Calculated properties

Within MACE-MPA-0 (machine-learned potential), NbCrPt6 [P4/mmm] is found to have a mean atomic volume of 15.6 Å^3/atom.
Experiment gives C8H24Al2N2 (P21/c) a volume of 9.71 Å³/atom (293 K, diffraction). Within rVV10, C8H24Al2N2 [P21/c] (remark: doubtful: two programs disagree under rVV10) is found to have a mean atomic volume of 8.7 Å^3/atom.
As measured, InSb (F-43m) has a volume of 34.12 Å³/atom (diffraction). wurtzite indium monoantimonide was studied in PET-MAD-S 1.6 (machine-learned potential), where its mean atomic volume equals 35.0 Å^3/atom.
Within rev-vdW-DF2, Ta5S8 [C2/m] (4.5 GPa) is found to have a mean atomic volume of 17.0 Å^3/atom.
When Na2Cr2O7 (P-1) is measured, the volume is 14.51 Å³/atom (diffraction). disodium dichromate [C2/m] was studied in DFT-r2SCAN, where its mean atomic volume equals 14.6 Å^3/atom.
AsTe [Fm-3m] (uniaxial strain ∥ [001]: +1%) was studied in OFR2, where its mean atomic volume equals 25.3 Å^3/atom.
Pb2HfSe4 [I4/mmm] was studied in DFT-PBEsol, where its mean atomic volume equals 28.1 Å^3/atom.
BaPrAlO4 [I4mm] was studied in SCAN+rVV10, where its mean atomic volume equals 13.2 Å^3/atom.
Within DFT-PBEsol, CuHg2AlTe4 [Pmn21] (uniaxial strain ∥ [100]: -2%) is found to have a mean atomic volume of 30.2 Å^3/atom.
Within DFT-r2SCAN, Ba8Cu3Pd3Zn2 [P1] is found to have a mean atomic volume of 32.9 Å^3/atom.
When HfGe2 (Cmcm) is measured, the volume is 18.03 Å³/atom (diffraction). ZrSi2-type hafnium digermanide was studied in DFT-PBEsol, where its mean atomic volume equals 17.4 Å^3/atom.
Within DFT-HSE06, ordered Hg0.2Zn0.8S0.4Se0.6 [R3m] (biaxial ε_∥ = -1.6%, (10-10) plane) is found to have a mean atomic volume of 22.6 Å^3/atom.
Within MACE-MPA-0 (machine-learned potential), Cu2CdSnTe4 [I-42m] is found to have a mean atomic volume of 31.2 Å^3/atom.
In the lab, unstrained Sn (I41/amd) shows a volume of 27.06 Å³/atom (298 K, diffraction). elemental tin [Cmcm] (biaxial ε_∥ = +3%, (001) plane) was studied in GFN1-xTB (tight binding), where its mean atomic volume equals 38.1 Å^3/atom.
Within PET-OMat-S (machine-learned potential), ordered Mg0.5Hg0.25Zn0.25S [Cm] is found to have a mean atomic volume of 23.2 Å^3/atom.
Within MACE-MPA-0 (machine-learned potential), Cr3Se4 [R-3] is found to have a mean atomic volume of 20.5 Å^3/atom.
Within DFT-PBEsol, Hg2Mg2S3Te [P4mm] is found to have a mean atomic volume of 22.0 Å^3/atom.
Ti3Re8Al [P3m1] (biaxial ε_∥ = +3%, (0001) plane) was studied in DFT-r2SCAN, where its mean atomic volume equals 16.5 Å^3/atom.
Within r2SCAN+D3(BJ), LuHBrI [P-3m1] (P-3m1 atomic arrangement with 10% mixed pairs) is found to have a mean atomic volume of 23.2 Å^3/atom.
In the lab, C9H7N5 (P-1) shows a volume of 10.68 Å³/atom (293 K, diffraction). C9H7N5 [P-1] was studied in r2SCAN+D3(BJ), where its mean atomic volume equals 10.0 Å^3/atom.
ordered Rb0.4Na0.6Br [C2/m] (uniaxial strain ∥ [001]: -1%) was studied in DFT-r2SCAN, where its mean atomic volume equals 32.4 Å^3/atom.
CaV2O6 [C2/m] (-2.4% biaxial strain in the (001) plane) was studied in SevenNet-0 (machine-learned potential) (remark: doubtful: it relaxed to a cell whose proportions differ from the given one's by over 8%), where its mean atomic volume equals 15.7 Å^3/atom.
Ti2CrZn [P4/mmm] was studied in AM05, where its mean atomic volume equals 14.2 Å^3/atom.
Within PET-OMAD-S (machine-learned potential), H4Hg2N2BrCl [Pmm2] (+1.2% biaxial strain in the (001) plane) is found to have a mean atomic volume of 15.6 Å^3/atom.
In2AlN2As [P3m1] was studied in DFT-r2SCAN, where its mean atomic volume equals 17.5 Å^3/atom.
Within PET-OMat-S (machine-learned potential), Fe4PtNi [P6/mmm] (biaxial ε_∥ = -2%, (0001) plane) is found to have a mean atomic volume of 11.1 Å^3/atom.
Fe5Ga2Si [I4/mmm] was studied in SevenNet-0 (machine-learned potential), where its mean atomic volume equals 11.7 Å^3/atom.
Sr3Al3Si2SbO14 [P321] (biaxial ε_∥ = -0.75%, (0001) plane) was studied in DFT-HSE06, where its mean atomic volume equals 12.7 Å^3/atom.
Within DFT-PBEsol, Te2SeSO8 [Cm] (uniaxial strain ∥ [100]: -2.4%) is found to have a mean atomic volume of 14.7 Å^3/atom.
Within DFT-r2SCAN, RuAsSe [P21] (biaxial ε_∥ = +1%, (001) plane) is found to have a mean atomic volume of 18.0 Å^3/atom.
Within HISS, Ti3MoC4 [I4/mmm] is found to have a mean atomic volume of 9.8 Å^3/atom.
ScWF6 [Fm-3m] was studied in optB88-vdW, where its mean atomic volume equals 16.8 Å^3/atom.